PBE+U run on strontium calcium europium silicide (Sr8CaEuSi6) (space group No. 87) finished: atomic volume = 31.7 A^3/atom
DFT (PBEsol) run on cubic cesium tin iodide (space group No. 221), -0.8% biaxial strain in the (111) plane finished: atomic volume = 46.4 A^3/atom [experiment: unstrained CsSnI3 (Pnma): volume = 43.59 Å³/atom (300 K, diffraction)]
DFT (PBEsol) run on scandium indium boride (Sc3InB) (space group No. 221), on the lattice of Sc3InN finished: average nearest-neighbor distance = 2.393 Å, average of the 6 shortest interatomic distances from the B site = 2.210 Å
DFT (PBE) run on zincblende gallium antimonide, +3% uniaxial strain along [110], other dimensions held (remark: without LO-TO splitting) finished: maximum zone-center phonon frequency (no LO-TO splitting) = 204 1/cm [experiment: GaSb (F-43m): highest zone-centre phonon = 226 cm⁻¹ (by Raman scattering, on a bulk sample)]
PBE+U run on yttrium iron oxide (Y3FeO6) (space group No. 36) finished: formation enthalpy = -3.44 eV atom⁻¹
HSE06 hybrid DFT run on calcite-type scandium borate finished: computed VBM–CBM gap = 6.31 eV
DFT (PBE) run on barium cobalt zirconium oxide (BaCo2ZrO6) (space group No. 123) (remark: doubtful: it includes the strain energy of another functional's geometry) finished: formation enthalpy = -1.97 eV atom⁻¹
DFT (PBE) run on ZrGe2O6 (space group C222) finished: ρ_calc = 3.102 g cm⁻³, average nearest-neighbor distance = 1.776 Å, lattice parameter a = 5.493 Å, b-axis lattice constant = 10.30 Å, cell length c = 6.289 Å, average of the 4 shortest interatomic distances from the Zr site = 1.956 Å
PBE+U run on calcium lutetium manganese oxide (CaLuMn2O6) (space group No. 26) finished: highest spin magnetic moment among all atomic sites = 3.620 Bohr magnetons
DFT-LDA run on GeSiS2Se2 (space group C2) (remark: doubtful) finished: harmonic mean of the directional hole effective masses = 1.005 m_e
HSEsol run on TaNb3As2P2 (space group Pmm2) finished: computed VBM–CBM gap = 0.00 eV
DFT-LDA run on germanium tetrafluoride, 2D form finished: electron affinity = 6.25 eV
DFT (PBE) run on RuCrCl6, sheet finished: work function = 5.81 eV
r2SCAN meta-GGA run on iridium cobalt nickel silicide (Ir2CoNiSi4) (space group No. 6), +3.6% shear strain between [001] and [010] (remark: doubtful) finished: DOS near EF (about ±0.2 eV) = 0.223 states/eV per atom
PBEsol+D3(BJ) run on magnesium tin oxide (MgSn5O6) (space group No. 99) (remark: doubtful: it includes the strain energy of another functional's geometry) finished: formation enthalpy = -1.54 eV atom⁻¹
DFT (PBE) run on barium yttrium copper oxide (Ba2YCu3O8) (space group No. 123), -2% biaxial strain in the (001) plane (remark: doubtful) finished: total energy per atom referenced to zero strain = 10.12 meV atom⁻¹
DFT (PBEsol) run on ordered Ge0.5Si0.5O2 (space group No. 65), +0.8% uniaxial strain along [100] finished: harmonic mean of the directional hole effective masses = 1.263 m_e, total energy per atom referenced to zero strain = 0.706 meV atom⁻¹, axial stress under uniaxial loading (tensile positive) = 3.798 GPa
optB88-vdW run on W2MoReS8 (space group Cm), +2% biaxial strain in the (100) plane finished: computed VBM–CBM gap = 0.00 eV
DFT (PBE) run on GaAlN2 (space group Pmc21), -2% uniaxial strain along [010] finished: atomic volume = 11.1 A^3/atom
MACE-MPA-0 (machine-learned potential) run on Mg2GeO4 (space group P-3m1), +1% biaxial strain in the (0001) plane finished: atomic volume = 11.6 A^3/atom [experiment: unstrained Mg2GeO4 (Fd-3m): volume = 10.01 Å³/atom (diffraction)]
DFT (PBEsol) run on In-Cu compound InCu2 (space group No. 164) finished: atomic volume = 15.3 A^3/atom
DFT (PBEsol) run on MoSi2-type Hf2Cu finished: DOS near EF (about ±0.2 eV) = 0.494 states/eV per atom, mean Fermi speed = 3.925 10⁵ m/s
DFT (PBE) run on ordered In0.125Ga0.875P0.125As0.875 (space group No. 8) finished: lattice parameter a = 27.75 Å, b-axis lattice constant = 4.068 Å, cell length c = 7.054 Å, ρ_calc = 4.995 g cm⁻³, average nearest-neighbor distance = 2.472 Å, angle β between the conventional lattice vectors a and c = 104.7 degrees
PBE+D3(BJ) run on BiSbSe2Te (space group C2/m), -2% uniaxial strain along [001] finished: computed VBM–CBM gap = 0.21 eV [experiment: unstrained BiSbSe2Te (tetradymite solid solution, R-3m): band gap = 0.3 eV (77 K, scanning tunneling spectroscopy)]